Simulation summary

According to rSCAN, SnSe (space group Pm-3m) has a theoretical band gap of 0.0 eV. In experiments on SnSe (orthorhombic GeS type, Pnma), the band gap is 0.9 eV.
At the GGA-PBEsol level, orthorhombic Ti₅In (space group Cmmm) (uniaxial strain ∥ [010]: +1.5%, transverse dimensions constant) shows a theoretical band gap of 0.0 eV.